Simulation summary

r2SCAN meta-GGA gives CuReN2 in #194 a formation energy from the elements of -0.17 eV/atom.

r2SCAN meta-GGA gives rock-salt yttrium phosphide a density of 4.34 g cm⁻³ and a density of states at the Fermi energy of 0.07 per eV per atom. Experiment gives it a density of 4.32 g/cm³ (X-ray).

r2SCAN meta-GGA predicts that CsRb(N3)Br in P4/nmm has a V/N of 26.7 Å3/atom.

r2SCAN meta-GGA predicts that YZnON in #156 (temperature: 300) has a r2SCAN-BTE phonon thermal conductivity at 300 K, maximised over all directions of 8.83 W/(m·K), an average LTC at 300 K excluding isotope scattering, from r2SCAN Boltzmann transport calculations of 8.80 W/(m·K), a τ_4ph⁻¹/τ_tot⁻¹ for heat-carrying modes (r2SCAN-BTE, T = 300 K) of 10 % and a phonon mean-free-path at a normalised accumulated thermal conductivity of 0.5 at 300 K (Peierls–Boltzmann equation, r²SCAN) of 25.4 nm.

PBE with independent particles and HSE06's gap, at 1064 nm predicts that potassium thiogallate in #122 (gap: HSE06, wavelength: 1064, thickness: 500) has an index of refraction at λ = 1064 nm (if hν is below the direct bandgap) of 2.15 and a double refraction at 1064 nm (if that is longer than the direct-gap wavelength) of 0.110.

DFT (PBEsol) predicts that lead fluoride in #186 has a V/N of 16.9 Å3/atom. As measured, PbF2 (Fm-3m) has a volume of 17.46 Å³/atom (diffraction).

HSE06 hybrid DFT gives LiRaCl3 in #167 a theoretical bandgap energy of 6.19 eV.

r2SCAN+rVV10, averaged at 300 K predicts that silver chromium disulfide in #160 has an avg. mh* of 2.02 m_0.

r2SCAN meta-GGA predicts that NaSnN in #186 has a m*_DOS,e of 0.22 m_0, a minimum directional electron effective mass of 0.20 m_0, a largest principal value of the conduction-band effective mass tensor of 0.23 m_0, a vertical energy gap from the conduction band edge to the next band up of 1.52 eV, a valence-band DOS effective mass of 6.37 m_0 and a smallest principal effective mass of holes of 0.55 m_0.

r2SCAN+rVV10 predicts that CsLiCl2 in #129 has a net magnetization of 0.00 μB per atom.

r2SCAN meta-GGA predicts that Li3OsO4 in #65 has a density of 6.60 g cm⁻³, a cohesive energy of 4.77 eV/atom and a density of states at the Fermi energy of 0.32 per eV per atom.

r2SCAN meta-GGA gives KBOC in #160 a density of 2.42 g cm⁻³, an energy relative to competing phases of -8 meV per atom and a cohesive energy of 6.03 eV/atom. Experiment gives it a density of 2.428 g/cm³ (calculated from X-ray cell, X-ray diffraction).